DFT results

At the DFT-LDA level, Cr2MoO12Sr4W [I4/mmm] (remark: not the ground state) shows a theoretical density of 6.681 g/cm^3, an avg. NN distance r_NN of 2.052 Å, a lattice parameter along the a axis of 5.486 Å, a lattice constant c of 15.30 Å, a mean bond length at the Mo site for 6-fold coordination of 1.944 Å and a mean bond length at the W site for 6-fold coordination of 1.928 Å.

At the GGA-PBE level, the (001) surface plane of rutile-type ruthenium(IV) oxide (4.6 Å thick) shows an E_vac − E_F of 4.46 eV. Experiment gives RuO2 (P42/mnm) a work function of 5.1 eV.

At the HSE06@PBE level, the (100) surface plane of AsGa3P2 [I-4m2] (5.8 Å thick) shows an E_vac − E_VBM of 5.57 eV.

According to GGA-PBE, magnesium metagermanate [C2/m] has a conduction-band effective mass of 0.31 mₑ.

At the HSE06@PBE level, an ultrathin sheet of silicon disulfide [P4_2/nmc] (1-layer) shows a calculated band gap of 2.79 eV.

At the EAM (force field) level, the (001) surface of CuZr2 [I4/mmm] (11.0 Å film) shows a surface energy γ of 1.30 J m⁻².

According to GGA-PBEsol, the (001) surface plane of diiron arsenide [P4/nmm] (17.3 Å thick) has an E_vac − E_F of 3.96 eV.

At the HSE03 level, laitakarite (Bi4Se3) shows a calculated HOMO-LUMO gap of 0.080 eV.

According to SevenNet-0+D3(BJ) (machine-learned potential), a neutral F interstitial in GaAlO3 [R32] (40-atom cell, from the pure elements) has a formation energy E_f of 1.49 eV.

At the PBE+D3 level, AlClCuN [P3m1] (remark: doubtful) shows a harmonic mean of the directional hole effective masses of 3.685 mₑ.

At the optB86b-vdW level, a neutral Si vacancy (next to 4 Hf and 4 Si) in C49 HfSi2 [Cmcm] (30-atom cell, Hf-rich) (remark: doubtful: it includes the strain energy of another functional's geometry) shows a formation energy E_f of 0.75 eV.

At the GGA-PBE level, the (100) surface plane of As2Ga3P [Imm2] (7.9 Å thick) shows an E_vac − E_VBM of 5.09 eV.

At the r2SCAN meta-GGA level, an arsenic-on-sulfur substitution in a sheet of GaSSeTl (x_As = 25%) (remark: doubtful) shows an E_vac − E_F of 5.89 eV.

At the GGA-PBEsol level, Si substituting for Ga in GaAl7 [Cmmm] (1 in 4) shows a D(E) averaged from about 0.4 eV below to about 0.4 eV above E_F of 0.384 states/eV per atom.

According to GGA-PBE, the (10-10) surface of YAgSi [P-62m] (12.0 Å film) (remark: doubtful) has a D(E) averaged from about 0.2 eV below to about 0.2 eV above E_F of 0.244 states/eV per atom.

At the GGA-PBE level, the (0001) surface plane of hexagonal lanthanum(III) chloride [P6_3/m] (4.4 Å thick) shows an avg. NN distance r_NN of 2.810 Å, a slab thickness between the outermost nuclei of 3.094 Å and a shortest interatomic distance of 2.810 Å.

At the r2SCAN meta-GGA level, the (0001) surface plane of Au2Ga2In [P6_3/mmc] (19.3 Å thick) shows a surface energy γ of 0.81 J m⁻².

At the GGA-PBEsol level, a silicon-on-aluminum substitution (site 1 of 3) in AlAsInP [P3m1] (on 1 of 9 sublattice sites) shows a ΔE_sub of 1.46 eV.

At the r2SCAN+rVV10 level, an ultrathin sheet of 1T-tin(IV) selenide [P-3m1] (2L) shows an E_vac − E_VBM of 6.27 eV.

At the HSE06@PBE level, an ultrathin sheet of gallium(II) telluride [R3m] (3L) shows a calculated minimum direct band gap of 1.704 eV. Measurements on GaTe (P63/mmc) find a smallest direct gap of 1.45 eV (film, optical transmission).

At the revPBE level, the (11-20) surface plane of AlGaPSb [P3m1] (6.2 Å thick) shows an electron affinity (EA) of 4.43 eV.

According to GGA-PBE, a neutral tin vacancy defect (site 2 of 2) in Ge2Sn [P3m1] (supercell of 24 atoms) has a D(E) averaged from about 0.4 eV below to about 0.4 eV above E_F of 0.286 states/eV per atom.

At the r2SCAN meta-GGA level, CsCl-type HgLi shows a D(E) averaged from about 0.2 eV below to about 0.2 eV above E_F of 0.291 states/eV per atom and a mean Fermi speed of 12.51 10⁵ m/s.

According to DFT-LDA, As substituting for O in Ag2O [P42/nnm] (under -1.6% of biaxial strain in the (001) plane, 1 in 8) has a calculated HOMO-LUMO gap of 0.000 eV.